Simulation summary

Within r2SCAN+D3(BJ), BaPbF6 [R-3, #148] is found to have an average volume per atom of 14.7 Å3/atom. As measured, BaPbF6 (R-3m) has a volume of 15.08 Å³/atom (diffraction).
Within PBEsol, Sr2MnReO6 [Fm-3m] (remark: doubtful) is found to have an electronic density of states near the Fermi level (within about 0.2 eV) of 0.360 states/eV per atom, a spin polarisation in the vicinity of the Fermi level of -13.27 % and a maximum atom-resolved spin moment of 2.941 μB.
Within rVV10, C4H12Br6O4Ta2 [P-1] (at 1.5 GPa) (remark: doubtful) is found to have an electron band mass of 4.05 m_e.
Within r2SCAN, Cs2CaMn2Te4 [C2/m, #12] is found to have an a-axis lattice constant of 17.23 Å, a unit-cell edge length b of 4.566 Å, a c lattice constant of 9.014 Å, a calculated density of 4.578 g cm⁻³, a mean nearest-neighbour (NN) spacing of 3.018 Å and a conventional-cell β of 108.7 deg.
In5P4Sb [I-4m2, #119] (+1.5% strain along the [001] axis, no transverse cell relaxation) was studied in PBE0, where its theoretical energy band gap equals 1.17 eV.
Cu2CdSnSe4 [Pmm2] (+1.5% shear strain between [001] and [010]) was studied in TM, where its electronic density of states near the Fermi level (within about 0.2 eV) equals 0.076 states/eV per atom.
Within PBEsol, CaSnC2O6 [R-3, #148] is found to have a theoretical direct band gap of 3.523 eV.
TaWS3Se [P3m1, #156] was studied in optB86b-vdW (remark: doubtful: it includes the strain energy of another functional's geometry), where its formation energy from the elements equals -0.99 eV per atom.